{"formula": "α-NiS", "xc": "PBE", "lowest zone-centre optic mode frequency (negative when imaginary) [cm^-1]": 86.81}
{"formula": "ordered Ge0.5Sn0.5N", "sg": "#166", "xc": "PBE", "lowest zone-centre optic mode frequency (negative when imaginary) [cm^-1]": -153.6}
{"formula": "Mo2Co3Ni3", "sg": "Pmmm", "xc": "PET-OMat-S (machine-learned potential)", "lowest zone-centre optic mode frequency (negative when imaginary) [cm^-1]": 136.0}
{"formula": "ordered Hg0.5Zn0.5Se0.5Te0.5", "sg": "#160", "xc": "PBEsol", "lowest zone-centre optic mode frequency (negative when imaginary) [cm^-1]": 26.42}
{"formula": "hexagonal Ag2O", "sg": "P-3m1", "case": "+1.5% biaxial strain in the (0001) plane", "xc": "r2SCAN", "lowest zone-centre optic mode frequency (negative when imaginary) [cm^-1]": 129.6}
{"formula": "rhombohedral perovskite KNbO3", "case": "biaxially strained by +1.6% in the (0001) plane", "xc": "LDA", "lowest zone-centre optic mode frequency (negative when imaginary) [cm^-1]": 145.1}
{"formula": "In2Al4NAs5", "sg": "P3m1", "xc": "GFN1-xTB (tight binding)", "lowest zone-centre optic mode frequency (negative when imaginary) [cm^-1]": -31.10}
{"formula": "Ba2YNbO6", "sg": "Fm-3m", "case": "-0.5% biaxial strain in the (111) plane", "xc": "r2SCAN", "lowest zone-centre optic mode frequency (negative when imaginary) [cm^-1]": -82.78}
{"formula": "ordered CdSe0.5Te0.5", "sg": "#115", "case": "+3% (001) biaxial strain, out-of-plane dimension fixed", "xc": "PET-MAD-S 1.6 (machine-learned potential)", "lowest zone-centre optic mode frequency (negative when imaginary) [cm^-1]": 43.44}
{"formula": "Nb2CuAl", "sg": "Pmmm", "xc": "PET-MAD-S 1.6 (machine-learned potential)", "lowest zone-centre optic mode frequency (negative when imaginary) [cm^-1]": 70.22}
{"formula": "NbP", "sg": "#109", "xc": "PBEsol", "lowest zone-centre optic mode frequency (negative when imaginary) [cm^-1]": 180.6}
{"formula": "Ba2SbTaO6", "sg": "#123", "xc": "SevenNet-0 (machine-learned potential)", "lowest zone-centre optic mode frequency (negative when imaginary) [cm^-1]": -86.04}
{"formula": "MgGeN2", "sg": "R-3m", "case": "-2% biaxial strain in the (0001) plane", "xc": "MACE-MPA-0+D3(BJ) (machine-learned potential)", "lowest zone-centre optic mode frequency (negative when imaginary) [cm^-1]": 208.5}
{"formula": "MoHfP2", "sg": "P-3m1", "xc": "MACE-MPA-0 (machine-learned potential)", "lowest zone-centre optic mode frequency (negative when imaginary) [cm^-1]": 131.6}
{"formula": "α-quartz GeO2", "sg": "#152", "xc": "PBEsol", "lowest zone-centre optic mode frequency (negative when imaginary) [cm^-1]": 118.3, "mean electronic dielectric constant ε∞": 3.176, "long-wavelength refractive index n∞ averaged over polarisation directions": 1.782, "measured": "refractive index = 1.735 (quartz); GeO2 (P42/mnm): electronic permittivity = 4.4 (along c)"}
{"formula": "RhTa3O8", "sg": "P2/m", "xc": "MACE-MPA-0 (machine-learned potential)", "lowest zone-centre optic mode frequency (negative when imaginary) [cm^-1]": 53.50}